Calculated properties

orthorhombic silver(I) sulfate | an optimally tuned hybrid with spin-orbit coupling | theoretical bandgap energy 4.97 eV; vs expt.: band gap = 3.86 eV (orthorhombic, powder, 300 K, UV-vis-NIR diffuse reflectance)